Compound & Symmetry & measured & Functional & Remark & Result \\
\hline
hexagonal B$_2$Mg & - & volume = 9.68 Å³/atom (diffraction) & r2SCAN & - & cell volume per atom 10 A^3/atom \\
Cl$_3$Er & C2/m, No. 12 & formation enthalpy = -998.7 kJ/mol (298 K) & PBEsol & - & formation enthalpy -2.4 eV atom⁻¹ \\
Cs3Bi2I6Cl3 & P-3m1 & - & vdW-DF2 & - & formation enthalpy -1.3 eV atom⁻¹ \\
Tl2Hg3Se4 & C2/c & volume = 27.26 Å³/atom (293 K, diffraction) & r2SCANh & - & cell volume per atom 29 A^3/atom \\
CdP$_2$Si & I$\bar{4}$2d, No. 122 & Debye temperature = 282 K (chalcopyrite) & HSEsol & - & Debye temperature 401 K \\
AsCs$_3$Nb$_2$Se$_{11}$ & Cc, No. 9 & volume = 31.08 Å³/atom (diffraction) & revPBE+D3 & - & cell volume per atom 30 A^3/atom \\
CaAl2Si2O7(OH)2·H2O & Cmcm & volume = 8.89 Å³/atom (296 K, diffraction) & r2SCAN+D4 & - & cell volume per atom 9 A^3/atom \\
claudetite (As$_2$O$_3$) & - & volume = 16.25 Å³/atom (100 K, diffraction) & optB88-vdW & - & cell volume per atom 16 A^3/atom \\
rocksalt HLi & - & bulk modulus = 32.35 GPa (from measured elastic constants) & r2SCAN, Reuss's bound at 300 K & - & K$_0$ 29 GPa \\
hexagonal La2O2S & P-3m1 & a = 4.052, c = 6.941 Å (Ce2O2S type) & PBE+D3 & - & lattice parameter a 4.034 Å; lattice parameter c 6.908 Å \\
kyawthuite (BiO$_4$Sb) & - & - & r2SCAN & of the electrons alone, at long wavelengths & refraction index 2.22; double refraction 0.112 \\
CuAl2-type BMn$_2$ & - & formation enthalpy = -91.6 kJ/mol, or -0.316 eV/atom (tetragonal, 298 K) & AM05 & - & formation enthalpy -0.5 eV atom⁻¹ \\